Compound	Space group	Case	Functional	Remark	Result	expt.
Hf3Co2Ir	P4/mmm	-	r2SCAN	-	worst-axis ρ0λ 24.3 ×10⁻¹⁶ Ω m²; spin polarization P of the electric current 33 %	-
rhombohedral YSrSe2	R-3m	-	r2SCAN+rVV10	-	Se-site Vzz -0.22 ×10²¹ V/m²; Se quadrupolar asymmetry parameter ηQ 0.00	-
monoclinic HgK3F7	Cm	-	HSE06	-	calculated bandgap energy 1.36 eV	-
rhombohedral Ba2NCl	R3m	-	r2SCAN+rVV10	-	formation energy relative to the convex hull 0.0 meV/atom; cohesive energy per atom 4.30 eV per atom; density 5.01 g/cm3	-
tetragonal Sn2Mg2Ba	I4/mmm	-	r2SCAN	-	DOS at EF with SOC 0.21 per eV per atom	-
hexagonal AlHfPt2	P63/mmc	-	r2SCAN	metallic, and in good metals electrons carry most of the heat	B/G ratio 2.50; vl 4.58 km s⁻¹; S-wave velocity VS 2.34 km s⁻¹; vm 2.62 km s⁻¹; Debye characteristic temperature 304 K; minimum lattice thermal conductivity 0.78 W/m-K	-
rhombohedral Sn4ZnCo2	R-3m	-	r2SCAN	-	DOS at EF with SOC 0.45 per eV per atom	-
rhombohedral PuK6O6	R-3	-	r2SCAN+U	-	local magnetic moment on Pu 2.23 Bohr magnetons; local magnetic moment on O -0.09 Bohr magnetons	-
monoclinic Ru2Te3Se	Pm	-	r2SCAN+rVV10	-	worst-axis ρ0λ 118 ×10⁻¹⁶ Ω m²	-
monoclinic MgMn2O4 (magnesium manganese(III) oxide)	Cc	-	HSE06	-	largest absolute integrated magnetization in any Mn atomic sphere 3.98 Bohr magnetons; largest absolute integrated magnetization in any O atomic sphere 0.13 Bohr magnetons	-
tetragonal Pt4ScCa2Ge3	P-4m2	-	r2SCAN	-	free-carrier plasma frequency 3.17 eV; vF,rms 3.68 ×10⁵ m/s; electrical resistivity times electron MFP 19.0 ×10⁻¹⁶ Ω m²; minimum plasma frequency 2.92 eV; ωp,max 3.29 eV; resistivity–mean free path product along the best axis 17.1 ×10⁻¹⁶ Ω m²	-
caesium bismuth bromide perovskite	-	-	HSE06	-	calculated min. direct gap 3.15 eV; calculated E_gap with SO coupling 2.24 eV; calculated minimum direct band gap with spin-orbit coupling 2.40 eV	band gap = 2.5 eV, optical gap = 2.84 eV (spectroscopic ellipsometry)
monoclinic In3KS5	C2/m	-	HSE06	-	calculated bandgap energy 2.43 eV	-
Ba8SbP3I4	R-3m	121Sb Mössbauer spectrum	r2SCAN+rVV10	-	Sb isomer shift relative to InSb 1.16 mm/s; eQV_zz(Sb) -2.23 mm/s; Sb-site Vzz 5.10 ×10²¹ V/m²; Sb quadrupolar asymmetry parameter ηQ 0.00	-
rhombohedral Y2SbAs	R-3m	-	r2SCAN+rVV10	-	calculated bandgap energy 0.00 eV	-
orthorhombic Sr2GeTeSe5	Cmc21	-	r2SCAN+rVV10	-	Ge-site Vzz 5.99 ×10²¹ V/m²; Ge quadrupolar asymmetry parameter ηQ 0.70; magnitude of e²qQ/h at the Ge site 28.4 MHz; frequency of the uppermost Ge NQR line 4.53 MHz; Te-site Vzz -58.7 ×10²¹ V/m²; Te quadrupolar asymmetry parameter ηQ 0.07	-